{"compound": "monoclinic In₄S₅Te", "space_group": "C2/m", "method": "GGA-PBEsol", "G_VRH [GPa]": 23.50, "modulus of elasticity (Hill average) [GPa]": 60.68, "Poisson's ratio (Voigt–Reuss–Hill average)": 0.291, "longitudinal sound velocity v_l (polycrystalline) [km s⁻¹]": 3.940, "S-wave velocity of the polycrystalline material [km s⁻¹]": 2.140, "θ_D^el [K]": 245.8}
{"compound": "Ca2AuSn", "space_group": "P4/mmm", "method": "GGA-PBEsol", "remark": "without LO-TO splitting", "highest optical phonon frequency at Γ [cm^-1]": 193}
{"compound": "tetragonal Na₄Be₄As₃P", "space_group": "I4mm", "method": "r²SCAN-L", "m_e* [m_e]": 0.51}
{"compound": "cubic Nb₂WMo", "space_group": "F-43m", "method": "MS-PBEl", "mean atomic volume [Å3/atom]": 16.6}
{"compound": "trigonal BiTeF", "space_group": "P3m1", "system": "uniaxial strain ε = +1.6% along [11-20]", "method": "LDA", "remark": "doubtful: it relaxed to a cell whose proportions differ from the given one's by over 8%", "mean atomic volume [Å3/atom]": 23.0}
{"compound": "Ru3CdSiGe", "space_group": "I4/mmm", "method": "BEEF-vdW", "formation enthalpy [eV/atom]": -0.20}
{"compound": "hexagonal Ti₃ZnAl₃Si₂", "space_group": "P-62m", "method": "PET-OMat-S (machine-learned potential)", "frequency of the lowest Γ-point optical mode (negative values denote imaginary frequencies) [cm^-1]": 107.5}
{"compound": "vacancy-ordered double perovskite Rb₂WCl₆", "method": "LDA", "formation enthalpy [eV/atom]": -1.58, "expt.": "formation enthalpy = -1429 kJ/mol, or -1.646 eV/atom (single crystal, 298 K)"}
{"compound": "orthorhombic Mo₃Mn", "space_group": "Cmmm", "method": "PBEsol+DMFT", "largest local d moment surviving at long times in the paramagnet [μB]": 2.372, "maximum short-time (τ = 0) d-shell moment [μB]": 2.973}
{"compound": "chalcopyrite AgGaTe₂", "method": "HSE", "remark": "without LO-TO splitting", "highest optical phonon frequency at Γ [cm^-1]": 204}
{"compound": "antifluorite Mg₂Si", "method": "HISS", "remark": "without LO-TO splitting", "highest optical phonon frequency at Γ [cm^-1]": 285, "expt.": "highest zone-centre phonon = 266.9 cm⁻¹ (300 K, infrared-active TO mode)"}
{"compound": "Cd2Mg2SeTe3", "space_group": "P3m1", "method": "r²SCAN+rVV10", "mean atomic volume [Å3/atom]": 32.2}
{"compound": "NbRhSn half-Heusler", "system": "uniaxial strain ε = -0.75% along [111]", "method": "OFR2", "elastic strain energy [meV per atom]": 0.726, "uniaxial stress (tension positive) [GPa]": -1.456}
{"compound": "monoclinic SnCd₅S₂Te₄", "space_group": "Cm", "system": "cell parameters taken from SnGe₅S₂Te₄", "method": "PET-OMAD-S (machine-learned potential)", "remark": "without LO-TO splitting", "highest optical phonon frequency at Γ [cm^-1]": 187}
{"compound": "orthorhombic Mg₂CdZnTe₄", "space_group": "Pmm2", "method": "r²SCAN", "lattice parameter a [angstrom]": 4.515, "b lattice parameter [angstrom]": 9.067, "lattice parameter c [angstrom]": 6.404, "calculated density [g/cc]": 4.667, "mean nearest-neighbor separation [angstrom]": 2.732, "shortest Te–X distance (X in the first shell) [angstrom]": 2.662}
{"compound": "rock-salt SnTe", "space_group": "Fm-3m", "system": "+3% uniaxial strain along [110], other dimensions held", "method": "HISS+SOC", "elastic strain energy [meV per atom]": 3.237, "uniaxial stress (tension positive) [GPa]": 1.944}